Tl2ZrS3 (P21/m): calculated and measured properties

### Volume
| source | value | notes |
|---|---|---|
| r2SCAN | 26.11 Å³/atom | calculated |
| r²SCAN+rVV10 | 25.28 Å³/atom | calculated |
| PBE | 26.88 Å³/atom | calculated |
| rev-vdW-DF2 | 25.46 Å³/atom | calculated |
| measured | 25.30 Å³/atom | 293 K, diffraction |